PBEsol predicts that MgGa5 [P-62m] has a volume of 18.1 Å³/atom.
PET-OMAD-S (machine-learned potential) gives Cu2MgY [P63/mmc] a bulk modulus of 74 GPa.
PBEsol+SOC predicts that Ni3Pt [R-3m] has a net moment of 0.57 μB/atom. Measurements on Ni0.75Pt0.25 (alloy) find a saturation moment per atom of 0.44 μB.
PBEsol+U predicts that BiCuO2 [C2/m] has a mean electron mass of 0.49 m_e.
PBEsol gives CdIn2SiAsP3 [Cm] (remark: doubtful) a static permittivity of 14.8.
HSE06 gives ZnInAsS [R3m] a computed smallest direct gap of 0.906 eV.
PBEsol gives Al2Ga5InO12 [P1] a mean electronic relative permittivity of 4.168 and a long-wavelength refractive index (mean over directions) of 2.042.
sX-LDA predicts that CGaOSc [R-3m] (on the lattice of ScAlCO) has a computed band gap of 1.14 eV.
r²SCAN gives BaCuPtZn [R3m] (remark: doubtful) a mean Fermi velocity of 4.946 10⁵ m/s.
r²SCAN gives BrIOSr2 [Ima2] a highest zone-centre vibration of the computed cell of 468.2 cm⁻¹ and an energy of mixing from Sr2OI2 and Sr2OBr2 in the Ibam structure of 8.184 meV/atom.
r²SCAN predicts that AlCo2Si2 [P-3m1] (+1.5% biaxial strain in the (10-10) plane) has a lowest optical phonon at the zone centre (negative if imaginary) of 208.7 cm⁻¹.
PBEsol predicts that stishovite (O2Si) has a shear modulus (Hill average) of 211.5 GPa, a Young's modulus (Hill average) of 511.8 GPa, an elastic constant C11 of 424.6 GPa, an elastic constant C12 of 200.5 GPa and an elastic constant C13 of 184.8 GPa. Experiment gives it a shear modulus of 220 GPa (ultrasonic sound velocities), a Young's modulus of 531 GPa (ultrasonic sound velocities), a C11 of 453 GPa (stishovite (rutile structure), 298 K), a C12 of 211 GPa (stishovite (rutile structure), 298 K) and a C13 of 192 GPa (single crystal, Brillouin scattering).
PET-OMat-S (machine-learned potential) predicts that NaPt2Se3 [R-3m] has a lowest optical phonon at the zone centre (negative if imaginary) of 61.97 cm⁻¹, a mean lattice thermal conductivity at 300 K of 2.287 W/(m K), a lattice thermal conductivity across the c axis at 300 K of 3.257 W/(m K), a lattice thermal conductivity along the c axis at 300 K of 0.346 W/(m K) and a mean lattice thermal conductivity at 300 K with a single isotope of each element of 2.328 W/(m K).
PET-MAD-S 1.6 (machine-learned potential) gives BNbW [Cmcm] a shear modulus (Hill average) of 156.9 GPa, a Young's modulus (Hill average) of 386.7 GPa, a Poisson's ratio (Hill average) of 0.232, a longitudinal speed of sound in a polycrystal of 6.048 km/s, a transverse speed of sound in a polycrystal of 3.572 km/s and an elastic Debye temperature of 501.8 K.
HISS predicts that NbO6Rb2Ta [Imm2] has a computed band gap of 4.42 eV.
LDA predicts that F4KMgTl [I4mm] has a computed smallest direct gap of 3.769 eV.